Calculated properties

NiPd2 (space group I4/mmm) was studied in r²SCAN, where its formation energy equals -0.02 eV/atom.
Within optB86b-vdW, AuSe3 (space group P2/c) is found to have a formation energy of -0.02 eV/atom.
Within r2SCAN+U+rVV10, CuMnVI₆ (space group P1̄, #2) is found to have a formation energy of -0.53 eV/atom.
Within r²SCAN, InGa₂AlO₆ (space group P2₁/c, #14) is found to have a formation energy of -2.32 eV/atom.
Within r²SCAN, InAlO₃ (space group P6₃/mmc, #194) is found to have a formation energy of -2.55 eV/atom.
Ca₂NiCoN₂ (space group P4₂/mcm, #132) was studied in r²SCAN, where its formation energy equals -0.72 eV/atom.
Within r²SCAN, Mo₂SiO₆ (space group C2/m, #12) is found to have a formation energy of -2.06 eV/atom.
Al₃C₂ (space group R3̄m, #166) was studied in r²SCAN, where its formation energy equals -0.18 eV/atom.
Within r²SCAN, ZnMoN₂ (space group P6₃/mmc, #194) is found to have a formation energy of -0.41 eV/atom.
Ni₃SnTe₄ (space group R3m, #160) was studied in r2SCAN+rVV10, where its formation energy equals -0.27 eV/atom.
Within r2SCAN+rVV10, Sc₂GeSe₅ (space group R3̄m, #166) is found to have a formation energy of -1.21 eV/atom.
BaFeTe₃ (space group Cmcm, #63) was studied in r²SCAN, where its formation energy equals -0.84 eV/atom.
Within r2SCAN+rVV10, LaMg₂MnGaP₄ (space group P2₁/m, #11) is found to have a formation energy of -0.69 eV/atom.
InTe (space group Pnnm, #58) was studied in r2SCAN+rVV10, where its formation energy equals -0.39 eV/atom. As measured, InTe (I4/mcm) has a formation enthalpy of -17.2 kcal/mol, or -0.373 eV/atom (298 K).
Within r²SCAN, Ba₂Al₂Te₅ (space group C2/c, #15) is found to have a formation energy of -1.25 eV/atom.
GaSn3As5 (space group C222) was studied in r2SCAN+rVV10, where its formation energy equals -0.13 eV/atom.
Within r²SCAN, Mo₇B₂ (space group C2/m, #12) is found to have a formation energy of -0.13 eV/atom.
MnInO₃ (space group R3m, #160) was studied in r²SCAN, where its formation energy equals -1.95 eV/atom.
MgCoO₂ (space group P3m1, #156) was studied in r2SCAN+U, where its formation energy equals -2.08 eV/atom.
Within r²SCAN, Na₃Mn₂P₃ (space group Cmcm, #63) is found to have a formation energy of -0.55 eV/atom.
A15 Mo₃Si (space group Pm3̄n, #223) was studied in r²SCAN, where its formation energy equals -0.33 eV/atom. In the lab, it shows a formation enthalpy of -122 kJ/mol (molten-electrolyte EMF).
Within r²SCAN, In₂WN₄ (space group Pmma, #51) is found to have a formation energy of -0.16 eV/atom.
Within r²SCAN, BaRu2O5 (space group R3m) is found to have a formation energy of -1.67 eV/atom.
SrCrCoPdP3 (space group P21/m) was studied in r²SCAN, where its formation energy equals -0.64 eV/atom.
Within r2SCAN+rVV10, Ti₃NbAs₅ (space group Cm, #8) is found to have a formation energy of -0.83 eV/atom.
MnFeSe2I (space group C2/m) was studied in r2SCAN+rVV10, where its formation energy equals -0.55 eV/atom.
Within r²SCAN, alpha-MoO₃ (space group Pnma, #62) (spin polarisation off) is found to have a formation energy of -2.04 eV/atom. In the lab, MoO3 (orthorhombic MoO3 type, Pnma) shows a formation enthalpy of -180.3 kcal/mol, or -1.955 eV/atom (298 K).
Sc₂Cr₃S₁₂ (space group C2/m, #12) was studied in r²SCAN, where its formation energy equals -0.92 eV/atom.
Within r²SCAN, Y2Si5 (space group Cm) is found to have a formation energy of -0.47 eV/atom.
Within r²SCAN, Tb₂CdGe₂ (space group P4/mbm, #127) is found to have a formation energy of -0.84 eV/atom.
MnO (space group P6₃/m, #176) was studied in r2SCAN+U, where its formation energy equals -1.87 eV/atom. As measured, MnO (Fm-3m) has a formation enthalpy of -2.1 eV/atom.
CaY2Ag2O5 (space group P21/m) was studied in r²SCAN, where its formation energy equals -2.62 eV/atom.